DFT results

Q: What does r2SCAN+rVV10 give for As1 Au1 Na2 [Cmcm]?
A: The calculated smallest valence-to-conduction band separation at the same k-point is 0.59 eV.

Task: estimate the HSE06 result for MgBe2P2 [P-3m1].
Answer: calculated smallest valence-to-conduction band separation at the same k-point 3.51 eV

Q: What does HSE06 give for Au1 Sb1 Te1 [C2/c]?
A: The calculated smallest valence-to-conduction band separation at the same k-point is 0.81 eV.

Q: What does HSE06+D3 give for cotunnite-type lead bromide [Pnma]?
A: The calculated smallest valence-to-conduction band separation at the same k-point is 4.18 eV, the volumetric mass density is 6.90 g cm⁻³ and the energy relative to competing phases is -381 meV/atom.
Experimentally, it has an optical gap of 3.97 eV (8 K, polarized reflectance) and a density of 6.7 g/cm³.